Computed values

TiCu4Te4 [P-43m] | r²SCAN+rVV10 | G-modulus: 26 GPa | Young's modulus: 70 GPa
GaCoLa2O6 [R-3], (01-18) surface plane, spin polarization neglected | r²SCAN+U | surface energy σ: 1.7 J m⁻²
CuLaGe2 [Cmcm] | isotropic Eliashberg theory in r²SCAN | isotropic Eliashberg Tc: 0.2 K
Sn4Ni3Th3 [I-43d] | r²SCAN | volume: 23 Å3/atom
Al2La2Ge3 [C2/m] | isotropic Eliashberg theory in r²SCAN | isotropic Eliashberg Tc: 2.4 K
Ga4TeSe3 [P63mc] | r²SCAN+rVV10 | maximum directional lattice thermal conductivity at 300 K from the Boltzmann transport equation with r2SCAN: 18.13 W/m-K
Al2MgSiN4 [I-42m] | Boltzmann equation in r²SCAN | coherence fraction κC/(κP + κC) at 300 K from r2SCAN BTE calculations: 0.15 % | ratio of κL in the most conductive direction to that in the least conductive at 300 K (Boltzmann transport, r²SCAN): 1.06 | lowest directional κL at 300 K (r2SCAN): 119 W/m-K | average relative linewidth ⟨Γ/ω⟩ at 300 K from the r2SCAN phonon Boltzmann equation: 0.23 % | average κL at 300 K (BTE, r2SCAN): 123.64 W/m-K
NiVSi [Pnma] | r²SCAN | largest site-resolved magnetic moment: 1.33 Bohr magnetons | magnetization: 0.00 T | magnitude of the spin polarisation P at the Fermi energy: 0.00 % | energetic preference for ferromagnetism over the lowest-lying alternative ordering: -40 meV per magnetic atom
Zn2GeS4 [I-4], temperature: 300 | Boltzmann equation in PET-MAD, on a structure that the potential relaxed and DFT didn't | mean phonon thermal conductivity κph at 300 K from the Peierls-Boltzmann equation with a learned interatomic potential: 10.73 W/m-K | lattice thermal conductivity along the most conductive direction at 300 K from the Boltzmann transport equation with a machine-learned potential: 10.82 W/m-K | lattice contribution to the thermal conductivity at 300 K, minimized over direction (Boltzmann equation, ML interatomic potential): 10.54 W/m-K | max-to-min anisotropy ratio of the phonon thermal conductivity at 300 K from BTE calculations with a machine-learned force field: 1.03 | directionally averaged lattice thermal conductivity κL of the isotopically pure crystal at 300 K from the phonon BTE with an ML potential: 11.25 W/m-K | average phonon broadening relative to mode frequency at 300 K from the BTE with a machine-learning force field: 1.00 %
Al4Au3Rb [P4/mmm] | r²SCAN | magnetization M: 0.0 μ_B/atom
RbKSbF5 [Cmcm] | HSEsol | computed minimum vertical gap between the valence and conduction bands: 6.03 eV | computed SOC-corrected band gap: 6.00 eV | density: 3.95 g/cm³ | energy relative to competing phases: -2 meV per atom
MgZn3S4 [P-43m] | HSEsol | high-frequency dielectric constant ε∞: 4.86 | min ω_opt(Γ): 93 cm-1 | maximum phonon frequency ω_max at Γ (with NAC): 402 cm-1
TaZn2N3 [Cmc21], gap: HSE06, wavelength: 589, thickness: 500 | r²SCAN with independent particles and HSE06's gap | variation of the optical absorption onset with polarisation: 0.43 eV | abs. coeff. (589 nm): 0.00 per μm | maximum theoretical power conversion efficiency (PCE) of a solar absorber layer 500 nm thick: 0.3 % | IPA optical dielectric constant: 5.92 | Abbe number (νd): 20.9
clinopyroxene ScNaGe2O6 | r²SCAN | computed minimum vertical gap between the valence and conduction bands: 4.54 eV
GaHgSbTe [R3m] | r²SCAN+rVV10, harmonic | r2SCAN+vdW rms vibrational amplitude of Te per Cartesian direction at 298 K: 0.1432 Å
alpha-NbO2 [I41/a] | G0W0@r²SCAN, with spin-orbit coupling where it matters, at 300 K | electron DOS effective mass (G0W0): 4.51 mₑ
Cs3SCl [Pnma], (121) surface plane | r²SCAN | surface energy σ: 0.2 J m⁻²
TiHf3N2 [Amm2] | r²SCAN | magnetization M: 0.0 μ_B/atom
In4As3P [P-43m] | r²SCAN+rVV10 | density: 5.41 g/cm³ | energy relative to competing phases: 3 meV per atom | crystal binding energy relative to isolated atoms: 3.27 eV atom⁻¹
Bi10Te3 [R-3m] | r²SCAN | Young's modulus: 38 GPa
ZnCd2Se3 [Imm2] | AMSET without the carriers' screening of phonons (r²SCAN's bands fitted to HSE06's, with spin-orbit coupling) | electron mobility at 900 K (AMSET): 95 cm2/V·s | (S²σ)_max (n-type, T = 900 K, AMSET): 4.8 μW/(cm K²) | Seebeck coefficient calculated with AMSET at 900 K and an electron concentration of 10¹⁹ cm⁻³: -189 μV/K | ZT at optimal n-type doping (T = 900 K, assumed κL): 0.33 | electron drift mobility along the second-best axis at T = 900 K from AMSET: 96 cm2/V·s | Fröhlich scattering rate for electrons in the pristine material at 900 K: 121.9 per ps
BiLaO4 [C2/c] | Boltzmann equation in r²SCAN | coherence fraction κC/(κP + κC) at 300 K from r2SCAN BTE calculations: 7.08 % | ratio of κL in the most conductive direction to that in the least conductive at 300 K (Boltzmann transport, r²SCAN): 1.46 | worst-direction phonon thermal conductivity kph at 300 K (Boltzmann transport, r2SCAN): 3.71 W/m-K | average relative linewidth ⟨Γ/ω⟩ at 300 K from the r2SCAN phonon Boltzmann equation: 2.42 % | average κL at 300 K (BTE, r2SCAN): 4.36 W/m-K
Sn2Au2Cs [C2/m] | r²SCAN | second-highest principal plasma energy divided by the highest: 1 | fraction of incident solar radiation absorbed by a flat surface: 56 % | luminous transmittance in daylight (10 nm film): 32 % | plasmonic figure of merit −ε′/ε″ at 633 nm: 0.00 | reflectance (633 nm): 38 % | reflectance contrast between polarisations at 633 nm: 13 points
CsAg2Te3 [P21/m] | r²SCAN+rVV10 | computed E_gap: 0.0 eV
AlCo3Fe2 [P-3m1] | r²SCAN | magnetization M: 1.7 μ_B/atom
beta-InSe | HSE06+D3 | computed E_gap: 1.2 eV [experiment: band gap = 1.34 eV (as the energy of the lowest free exciton, at 17 K, by optical absorption, on a single crystal)]
Na3LuP2O8 [Pnnm] | r²SCAN0 | computed minimum vertical gap between the valence and conduction bands: 7.93 eV | density: 4.31 g/cm³ | energy relative to competing phases: 16 meV per atom
B2 AlRh [Pm-3m] | r²SCAN | r.m.s. velocity on the Fermi surface: 7.73 10⁵ m/s | plasma energy along the a direction: 5.06 eV | plasma frequency along the b axis: 5.06 eV | ωp,c: 5.06 eV
RhPdO2 [R-3m] | HSE | computed E_gap: 0.0 eV [experiment: band gap = 0 eV (metallic, no gap)]
GaInAg2Se4 [I-42m] | r²SCAN | magnetization M: 0.0 μ_B/atom
Ru3ZrC [Pm-3m] | phonons alone in PBEsol, at 300 K, with spin-orbit coupling | ρph(300 K) with SOC: 10.35 μΩ·cm | electron mean free path at 300 K including spin-orbit coupling: 20.8 nm
NaGaTe2 [I4/mcm] | phonons at Γ and the response to a field (r²SCAN+rVV10) | static dielectric constant used in AMSET: 16.1 | effective polar optical phonon energy ħω_po: 19 meV